At the DFT-PBEsol level, TiNb2Mn3 [P4/mmm] (remark: doubtful) shows a maximum site-projected spin moment of 0.001 μB. At the DFT-PBEsol level, the (101) surface of GdNbO4 [I41/a] (9.4 Å film) shows a maximum site-projected spin moment of 6.877 μB. According to DFT (r2SCAN), K2CuNiF6 [I4/mmm] has a maximum site-projected spin moment of 1.760 μB. According to optPBE-vdW, Sc2Ag6As4O15N [Cm] has a maximum site-projected spin moment of 0.522 μB. According to HSEsol, VSn2S2Se4 [Cm] has a maximum site-projected spin moment of 1.552 μB. At the DFT (LDA) level, TiCoPtAl [R3m] shows a maximum site-projected spin moment of 1.040 μB. As measured, Pu2O3 (P-3m1) has an ordered moment of 0.6 μB (powder, for Pu, neutron diffraction below the Neel temperature of 19 K). At the PBEsol+U level, beta-Pu2O3 shows a maximum site-projected spin moment of 4.254 μB. At the PBEsol+SOC level, MnTiF6 [Fm-3m] shows a maximum site-projected spin moment of 4.548 μB and a largest absolute orbital contribution to an atom's magnetic moment of 0.000 μB. According to LDA+U, UPd2S4 [C2/c] has a maximum site-projected spin moment of 1.887 μB. According to MS0, the KPrS2(11-20) surface [R-3m] (4.1 Å film) has a maximum site-projected spin moment of 1.923 μB. According to DFT (r2SCAN), Rb2NaCrCl6 [Fm-3m] has a maximum site-projected spin moment of 2.907 μB. At the hybrid DFT (HSE06) level, the TiVO4(100) surface [Pmma] (7.6 Å film) (remark: doubtful: the result may have an error that comes from the set-up or the analysis) shows a maximum site-projected spin moment of 1.207 μB. At the DFT (r2SCAN) level, a Cd-for-In substitution (CdIn) in UNi4In [F-43m] (1 in 4) shows a maximum site-projected spin moment of 1.624 μB. At the DFT (r2SCAN) level, a Hf-for-Ba substitution (HfBa) (4-fold site) in palmierite-type Ba3Nb2O8 (1 in 6) (remark: doubtful) shows a maximum site-projected spin moment of 0.748 μB. According to hybrid DFT (HSE06), USiSe [I4/mmm] has a maximum site-projected spin moment of 1.965 μB. At the GAM level, K2H6CoP2O8 [C2/m] shows a maximum site-projected spin moment of 2.651 μB. According to DFT (r2SCAN), Na2MnZrSe4 [P2/m] (remark: not the ground state) has a maximum site-projected spin moment of 4.534 μB. At the r2SCAN+rVV10 level, a two-dimensional (2D) nanosheet of CrSCl [P3m1] (1 layer) shows a maximum site-projected spin moment of 2.918 μB and a μ_orb of the most magnetic element of -0.013 μB. According to HISS, a thin (11-20)-oriented layer of V3PO7 (about 8 Å thick (on the ordered crystal's own axes)) has a maximum site-projected spin moment of 1.638 μB. At the AM05 level, Ge substituting for Bi in Na3Bi [P-3c1] (1 in 6) (remark: doubtful: differences from other cells or methods may come from unequal k-meshes, smearings or other settings) shows a maximum site-projected spin moment of 0.217 μB. Experimentally, NaFeGe2O6 (C2/c) has an ordered moment of 4.09 μB (single crystal, for Fe, single-crystal neutron diffraction). According to DFT (r2SCAN), NaFeGe2O6 pyroxene (remark: not the ground state) has a maximum site-projected spin moment of 4.047 μB. At the hybrid DFT (HSE06) level, Mg15PdC8 [F-43m] (remark: doubtful: the k-mesh, or the interpolation on it, may be too coarse) shows a maximum site-projected spin moment of 0.432 μB. According to r2SCAN+D3(BJ), an As-for-O substitution (AsO) (next to 1 W) in huanzalaite (MgWO4) (1 in 16) (remark: doubtful: differences from other cells or methods may come from unequal k-meshes, smearings or other settings) has a maximum site-projected spin moment of 0.319 μB. At the DFT (r2SCAN) level, a neutral Ba monovacancy (VBa) in Ba2LaNbO6 [P21/c] (40-atom cell) shows a maximum site-projected spin moment of 0.533 μB. At the DFT (r2SCAN) level, the CaCoF4(001) surface [I41/a] (10.9 Å film) shows a maximum site-projected spin moment of 2.638 μB. At the TASK level, the wolframite-type FeVO4(001) surface [P2/c] (4.8 Å film) (remark: not the ground state) shows a maximum site-projected spin moment of 4.101 μB. At the DFT (r2SCAN) level, AgCrTiS4 [P2/m] shows a maximum site-projected spin moment of 2.865 μB. According to DFT (LDA), the RbCoBiCl6(11-20) surface [P312] (13.4 Å film) has a maximum site-projected spin moment of 2.423 μB. At the DFT-PBEsol level, UV2O6 [P-31m] shows a maximum site-projected spin moment of 1.059 μB. At the DFT (r2SCAN) level, the Rb2OsF6(110) surface [Fm-3m] (12.2 Å film) shows a maximum site-projected spin moment of 1.193 μB. According to DFT-PBEsol, Na3Mn2SbO6 [C2/m] has a maximum site-projected spin moment of 4.237 μB. At the DFT-PBEsol level, 12R-Ba4CeMn3O12 (remark: not the ground state) shows a maximum site-projected spin moment of 2.345 μB.